Calculated properties

formula, space group, case, functional, remark, result, measured
MgTa2O6, P42/mnm, "(001) surface, 4.6 Å film", GGA-PBE, -, "computed direct gap Eg,dir 1.654 eV", bulk MgTa2O6 (P42/mnm): band gap = 4.28 eV (absorption edge in optical transmission)
α-cristobalite SiO2, P41212, "neutral Si vacancy defect (Vac_Si), 24-atom cell, O-rich", PBEsol+D3(BJ), doubtful: it includes the strain energy of another functional's geometry, defect formation enthalpy ΔHf 7.2 eV, -
AuNa2(101) slab, I4/mcm, 4.3 Å film, r2SCAN+SOC, -, electron work function 2.8 eV, -
YSc2AlN4, P2/m, -, GGA-PBE, -, lattice constant a 5.562 Å; length of lattice vector b 3.207 Å; lattice constant c 5.601 Å, -
TiSiO4, C2, -, SCAN, -, computed width of the largest electronic gap close to EF 4.130 eV; computed electronic gap between occupied and empty levels 4.130 eV, -
β-MoSi2(0001) slab, P6222, 8.8 Å film, GGA-PBE, -, electron work function 4.2 eV, MoSi2 (I4/mmm): work function = 4.5 eV (approximate mid-value of reported values)
AlFeLa2O6, R-3, "Ni dopant on a Fe site (Ni_Fe), 1 in 4", GGA-PBEsol, -, computed electronic gap between occupied and empty levels 0.000 eV; computed width of the largest electronic gap close to EF 0.202 eV, -
Ta3NbC4, Cmmm, "neutral Nb-on-Ta antisite (site 1 of 2), 32-atom cell, from the pure elements", r²SCAN, -, defect formation enthalpy ΔHf 0.1 eV, -
ordered Hf0.5Zr0.5S2, P-3m1, "neutral Zr vacancy defect (Vac_Zr), 24-atom cell", HSE, "doubtful: the moment doesn't fit the electron count, so bands are partly filled on this k-mesh", computed width of the largest electronic gap close to EF 0.799 eV; computed electronic gap between occupied and empty levels 0.000 eV; total spin magnetic moment of the cell 1 Bohr magnetons; largest local spin magnetic moment μ_spin 0.128 Bohr magnetons, -
WSSe, P3m1, "2D slab, 2 layers", PBE+D3(BJ), -, energy of cleavage 0.6 J/m^2, -
ordered Mg0.5Zn0.5O(11-20) slab, P3m1, 4.9 Å film, GGA-PBE, -, CBM depth below vacuum 3.6 eV, -
VNbTi2O8, P1, "neutral H interstitial (H_i), 36-atom cell", HSEsol, -, computed width of the largest electronic gap close to EF 1.884 eV; computed electronic gap between occupied and empty levels 0.312 eV; largest local spin magnetic moment μ_spin 1.457 Bohr magnetons, -
NbGaO4(100) slab, C2/m, 6.0 Å film, GGA-PBEsol, -, surface energy 0.6 J/m^2, -
MoP2, C2/m, -, PET-MAD-S 1.6 (machine-learned potential), -, mean atomic volume 15 Å^3/atom, -
ordered In0.5Ga0.5As(100) slab, Pmn21, 12.4 Å film, GGA-PBEsol, -, valence band maximum below the vacuum level 5.0 eV, -
BiTeI, P63mc, "Se dopant on an I site (Se_I), 1 in 8", r²SCAN, "doubtful: the moment doesn't fit the electron count, so bands are partly filled on this k-mesh", total spin magnetic moment of the cell 0.889 Bohr magnetons; largest local spin magnetic moment μ_spin 0.212 Bohr magnetons, -